First-principles data

PBE predicts that hexagonal VSSe in No. 187 has a density of states N(E) averaged over approximately E_F ± 0.2 eV of 0.439 states/eV per atom, a spin polarization P close to the Fermi level of -28.68 % and a maximum site-projected spin moment of 1.139 μ_B. PBE gives Fe2Pt3Ni3 in P4mm (+2% uniaxial strain along [001], other dimensions held) a density of states N(E) averaged over approximately E_F ± 0.2 eV of 0.885 states/eV per atom, a spin polarization P close to the Fermi level of -59.09 % and a maximum site-projected spin moment of 3.061 μ_B. r2SCAN gives monoclinic ordered Hf0.5Ti0.5MoSi2 in No. 6 a density of states N(E) averaged over approximately E_F ± 0.2 eV of 0.628 states/eV per atom. r2SCAN predicts that Ir2Ni2SiGe in P3m1 (at 2.5 GPa) has a density of states N(E) averaged over approximately E_F ± 0.2 eV of 0.572 states/eV per atom. PBEsol+SOC gives rhombohedral YLuAsBi in No. 160 a density of states N(E) averaged over approximately E_F ± 0.2 eV of 0.212 states/eV per atom and an average v_F of 6.143 10⁵ m/s. Measurements on RhFe (Pm-3m) find an ordered moment of 3 μB (CsCl structure, for Fe, neutron scattering). AM05 predicts that B2 RhFe has a density of states N(E) averaged over approximately E_F ± 0.2 eV of 0.921 states/eV per atom, an average v_F of 3.096 10⁵ m/s, a spin polarization P close to the Fermi level of -77.04 % and a maximum site-projected spin moment of 3.193 μ_B. r2SCAN predicts that tetragonal BeAu2 in No. 139 has a density of states N(E) averaged over approximately E_F ± 0.2 eV of 0.232 states/eV per atom and an average v_F of 11.80 10⁵ m/s. r2SCAN predicts that TiSnO in P3m1 has a density of states N(E) averaged over approximately E_F ± 0.2 eV of 0.421 states/eV per atom and an average v_F of 4.507 10⁵ m/s. PBE predicts that CuZnNI in R3m has a density of states N(E) averaged over approximately E_F ± 0.2 eV of 0.856 states/eV per atom and an average v_F of 2.666 10⁵ m/s. r2SCAN predicts that cubic VRuSi in No. 216 has a density of states N(E) averaged over approximately E_F ± 0.2 eV of 1.458 states/eV per atom and an average v_F of 2.353 10⁵ m/s. Measurements on Sr2Mn2O5 (Pbam) find an ordered moment of 3.44 μB (for Mn, 20 K, neutron powder diffraction). LAK gives tetragonal Sr2Mn2O5 in No. 123 (AFM, alternating (100) planes) a density of states N(E) averaged over approximately E_F ± 0.2 eV of 0.098 states/eV per atom and a maximum site-projected spin moment of 3.146 μ_B. optB88-vdW gives tetragonal WTi2 in No. 139 a density of states N(E) averaged over approximately E_F ± 0.2 eV of 1.692 states/eV per atom and an average v_F of 2.779 10⁵ m/s. vdW-DF-C09 predicts that TaVSe5 in I4mm (at 4 GPa) (remark: doubtful: it relaxed to a cell whose proportions differ from the given one's by over 8%) has a density of states N(E) averaged over approximately E_F ± 0.2 eV of 0.623 states/eV per atom. PBEsol predicts that MgW in Cmmm (-3% biaxial strain in the (010) plane) has a density of states N(E) averaged over approximately E_F ± 0.2 eV of 0.550 states/eV per atom, an elastic strain energy of 26.81 meV per atom and an average in-plane stress (σ_xx + σ_yy)/2 (tensile > 0) of -8.934 GPa. r2SCAN predicts that beta-PtAl has a density of states N(E) averaged over approximately E_F ± 0.2 eV of 0.314 states/eV per atom and an average v_F of 9.945 10⁵ m/s. r2SCAN gives Sr2HfTaO6 in P4/mmm a density of states N(E) averaged over approximately E_F ± 0.2 eV of 0.233 states/eV per atom. PBEsol predicts that WMo2C3 in P-6m2 (+2% uniaxial strain along [1-100], other dimensions held) has a density of states N(E) averaged over approximately E_F ± 0.2 eV of 0.203 states/eV per atom, an elastic strain energy of 7.848 meV per atom and a uniaxial stress σ (positive in tension) of 13.04 GPa. r2SCAN+rVV10 predicts that InBNAs in P3m1 (remark: doubtful) has a density of states N(E) averaged over approximately E_F ± 0.2 eV of 0.295 states/eV per atom and an average v_F of 8.307 10⁵ m/s. PBE predicts that BC8 Sn has a density of states N(E) averaged over approximately E_F ± 0.2 eV of 0.318 states/eV per atom and a ΔE vs. the cubic diamond phase of 84.51 meV per atom. RPBE gives tetragonal LaNi2Ge2 in No. 139 (under 8 GPa) a density of states N(E) averaged over approximately E_F ± 0.2 eV of 0.744 states/eV per atom. LAK gives BaAl2PbO6 in P4/mmm (at 1.5 GPa) a density of states N(E) averaged over approximately E_F ± 0.2 eV of 0.478 states/eV per atom. Measurements on Co (Fm-3m) find a Young's modulus of 199.7 GPa (β (fcc), 298 K) and a C11 of 225 GPa (298 K). Measurements on Co (P63/mmc) find a shear modulus of 76.532 GPa. PBEsol predicts that face-centered cubic Co has a density of states N(E) averaged over approximately E_F ± 0.2 eV of 1.142 states/eV per atom, an average v_F of 3.742 10⁵ m/s, a spin polarization P close to the Fermi level of -73.84 %, a VRH shear modulus G of 113.5 GPa, a Young's modulus (Voigt–Reuss–Hill average) of 293.5 GPa and an elastic stiffness coefficient c11 of 325.1 GPa. r2SCAN+D3(BJ) gives tetragonal Na4CdTl3 in No. 115 (-3% (100) biaxial strain) a density of states N(E) averaged over approximately E_F ± 0.2 eV of 0.243 states/eV per atom. SCAN predicts that trigonal In3NAs2 in No. 156 has a density of states N(E) averaged over approximately E_F ± 0.2 eV of 0.115 states/eV per atom.